Computed values

r²SCAN predicts that tetragonal CGe₅ [I-4m2, #119] has a DOS near E_F (about ±0.2 eV) of 0.062 states/eV per atom.
BEEF-vdW predicts that face-centered cubic Pb has a DOS near E_F (about ±0.2 eV) of 0.540 states/eV per atom and a mean magnitude of the group velocity on the Fermi surface of 13.08 10⁵ m/s.
GFN1-xTB (tight binding) gives Si3C [P63mc] a DOS near E_F (about ±0.2 eV) of 0.043 states/eV per atom.
HSE12s predicts that hexagonal BIr [P6₃/mmc, #194] has a DOS near E_F (about ±0.2 eV) of 0.116 states/eV per atom.
HISS+SOC predicts that orthorhombic TiW₃ [Ama2, #40] (remark: doubtful) has a DOS near E_F (about ±0.2 eV) of 0.640 states/eV per atom.
SG4 predicts that Ti2PtNiCu2Al2 [P-4m2] (remark: doubtful: the average over energy may be far from the value at the Fermi level itself, and can even change the other way) has a DOS near E_F (about ±0.2 eV) of 0.460 states/eV per atom.
HSE06 predicts that tetragonal CuNiSb [P4/nmm, #129] (lattice fixed to that of RhNiSb) has a DOS near E_F (about ±0.2 eV) of 0.396 states/eV per atom.
HSEsol gives hexagonal BaPt₃Si₂ [P6/mmm, #191] (lattice fixed to that of BaPt₃Ge₂) (remark: doubtful) a DOS near E_F (about ±0.2 eV) of 0.547 states/eV per atom.
r²SCAN predicts that orthorhombic AgBaGePdSn [Imm2, #44] has a DOS near E_F (about ±0.2 eV) of 0.500 states/eV per atom.
r²SCAN gives hexagonal STi₂ [P6₃/mmc, #194] a DOS near E_F (about ±0.2 eV) of 0.657 states/eV per atom.
r²SCAN predicts that rock salt CdSe (biaxial ε_∥ = -2.4%, (110) plane) has a DOS near E_F (about ±0.2 eV) of 0.154 states/eV per atom, a mean magnitude of the group velocity on the Fermi surface of 3.235 10⁵ m/s, a strain energy per atom of 10.42 meV atom⁻¹ and an average in-plane stress (tensile positive) of -3.095 GPa.
HSEsol gives Nb3Mo5 [Fmmm] a DOS near E_F (about ±0.2 eV) of 0.370 states/eV per atom.
WC gives TaMoW6 [P4/mmm] (remark: doubtful: the k-mesh, or the interpolation on it, may be too coarse) a DOS near E_F (about ±0.2 eV) of 0.391 states/eV per atom.
HISS gives β-BW [Cmcm, #63] (-1.2% [010] uniaxial strain) a DOS near E_F (about ±0.2 eV) of 0.292 states/eV per atom, a mean magnitude of the group velocity on the Fermi surface of 8.211 10⁵ m/s, a strain energy per atom of 2.339 meV atom⁻¹ and a uniaxial normal stress (compression negative) of -6.175 GPa.
TM predicts that monoclinic C₂NbTi₂ [C2/c, #15] has a DOS near E_F (about ±0.2 eV) of 0.490 states/eV per atom.
LDA+SOC predicts that hexagonal NbNiRh [P6₃/mmc, #194] has a DOS near E_F (about ±0.2 eV) of 0.598 states/eV per atom.
PBEsol gives tetragonal Ag₂CuMo₂ [I4mm, #107] (+2.4% uniaxial deformation along [001], cell otherwise fixed) a DOS near E_F (about ±0.2 eV) of 0.712 states/eV per atom, a strain energy per atom of 5.676 meV atom⁻¹ and a uniaxial normal stress (compression negative) of 4.989 GPa.
In the lab, unstrained Mn3Ge (Pm-3m) shows an ordered moment of 0.87 μB (powder, for Mn, saturation magnetisation per Mn). r²SCAN gives L12 Mn3Ge [Pm-3m] (-2.4% uniaxial strain along [001]) a DOS near E_F (about ±0.2 eV) of 0.609 states/eV per atom, a mean magnitude of the group velocity on the Fermi surface of 2.776 10⁵ m/s, a near-E_F spin polarization of -42.76 %, a maximum local spin moment of 3.240 μ_B, a strain energy per atom of 3.581 meV atom⁻¹ and a uniaxial normal stress (compression negative) of -3.398 GPa.
r²SCAN-L gives tetragonal F₄NbRb₂ [I4/mmm, #139] (lattice fixed to that of Cs₂NbF₄) a DOS near E_F (about ±0.2 eV) of 0.941 states/eV per atom.
LDA (VWN) predicts that monoclinic Se₃Ta₂ [P2₁/m, #11] (biaxial ε_∥ = +2.4%, (100) plane) has a DOS near E_F (about ±0.2 eV) of 0.467 states/eV per atom.
LDA predicts that BaHfP2 [R-3m] has a DOS near E_F (about ±0.2 eV) of 0.198 states/eV per atom and a mean magnitude of the group velocity on the Fermi surface of 5.721 10⁵ m/s.
WC predicts that Ag2TlBSe4 [I-4] has a DOS near E_F (about ±0.2 eV) of 0.078 states/eV per atom.
PBEsol gives Au3Cu5 [Cmmm] (+1.2% biaxial strain in the (001) plane) a DOS near E_F (about ±0.2 eV) of 0.276 states/eV per atom, a strain energy per atom of 1.674 meV atom⁻¹ and an average in-plane stress (tensile positive) of 1.517 GPa.
HSE06 gives tetragonal Ag₂FePd₃ [P4/mmm, #123] a DOS near E_F (about ±0.2 eV) of 0.298 states/eV per atom, a near-E_F spin polarization of -32.78 % and a maximum local spin moment of 3.744 μ_B.
HSE06 gives tetragonal AgGeV [P4/nmm, #129] (lattice fixed to that of MgVGe) a DOS near E_F (about ±0.2 eV) of 0.620 states/eV per atom.
TM gives hexagonal In₃Rh₂Zr₃ [P-62m, #189] a DOS near E_F (about ±0.2 eV) of 0.445 states/eV per atom.
HSE06 predicts that CoNi2RhAl4 [Pmmm] has a DOS near E_F (about ±0.2 eV) of 0.250 states/eV per atom, a G_VRH of 93.24 GPa, an E_Hill of 239.9 GPa, a VRH Poisson's ratio of 0.286, an isotropic aggregate V_P of 6.822 km s⁻¹ and an aggregate shear-wave velocity V_S of 3.732 km s⁻¹.
PBEsol predicts that tetragonal Al₅CoW [P4/mmm, #123] has a DOS near E_F (about ±0.2 eV) of 0.614 states/eV per atom, a G_VRH of 68.96 GPa, an E_Hill of 178.2 GPa, an elastic stiffness constant C11 of 215.9 GPa, an elastic stiffness constant C12 of 94.29 GPa and an elastic stiffness constant C13 of 103.6 GPa.
WC gives orthorhombic Co₂W [Immm, #71] a DOS near E_F (about ±0.2 eV) of 1.290 states/eV per atom, a mean magnitude of the group velocity on the Fermi surface of 2.543 10⁵ m/s, a near-E_F spin polarization of -27.29 % and a maximum local spin moment of 0.440 μ_B.
Measurements on unstrained FeO3Sr (perovskite, Pm-3m) find an ordered moment of 2.7 μB (for Fe, 77 K, helical spin structure). LDA+SOC gives perovskite FeO₃Sr (biaxial ε_∥ = +1.5%, (110) plane) a DOS near E_F (about ±0.2 eV) of 0.246 states/eV per atom, a maximum local spin moment of 2.740 μ_B and a largest magnitude of the atomic orbital moment μ_L of 0.020 μ_B.
HSE12s+SOC predicts that AgIr7 [P4/mmm] (-1.5% biaxial strain in the (110) plane) has a DOS near E_F (about ±0.2 eV) of 0.664 states/eV per atom, a strain energy per atom of 11.02 meV atom⁻¹ and an average in-plane stress (tensile positive) of -8.565 GPa.
optB88-vdW gives tetragonal MoTa₂W₂ [I4mm, #107] a DOS near E_F (about ±0.2 eV) of 0.510 states/eV per atom.